## Ti3WMo2B4 (Amm2)
r2SCAN meta-GGA results
heat of formation: -0.70 eV atom⁻¹

## Y5Ge2Bi2 (Cmce)
r2SCAN+rVV10 results
cell volume per atom: 27.0 Å3/atom

## Mg4MnS5 (I-4)
r2SCAN+rVV10 results
frequency of the lowest Γ-point optical mode: 114 1/cm

## stannite Cu2ZnSiTe4 (I-42m), temperature: 300, mass of: Zn, mass: 112.4
Boltzmann equation in r2SCAN+rVV10, with Zn's mass set to 112.4 results
share of κ_lat due to interband phonon tunnelling at 300 K (r2SCAN, Boltzmann equation, mass substitution on one element): 1.19 %
r2SCAN BTE 4ph share of heat-carrying phonon scattering at T = 300 K with mass substitution on one element: 14.4 %
κ-weighted median phonon MFP at 300 K with mass substitution on one element (Boltzmann transport, r2SCAN meta-GGA): 155.8 nm
κ_ph,a (300 K, r2SCAN BTE, modified mass for one atomic species): 8.20 W/(m·K)
b-direction κ_ph at 300 K from the Peierls–Boltzmann equation at the r²SCAN level, with one element assigned a different atomic mass: 8.20 W/(m·K)
r²SCAN Boltzmann transport lattice thermal conductivity κ_lat along c at 300 K with an artificial mass for one element: 7.19 W/(m·K)

## CuNpSe2 (P21/c)
r2SCAN meta-GGA results
cell volume per atom: 22.3 Å3/atom
lab value: volume 21.90 Å³/atom (100 K, diffraction)

## AgCuHgSiSe4 (I-4)
HSE06+D3 results
computed band-gap energy: 1.03 eV

## YCoSb2 (P4/nmm)
r2SCAN meta-GGA results
total magnetic moment per atom: 0.00 Bohr magnetons per atom

## CdGa4As4S (R3m)
r2SCAN, Reuss's bound at 300 K results
r2SCAN-calculated K_Reuss at 300 K: 67.7 GPa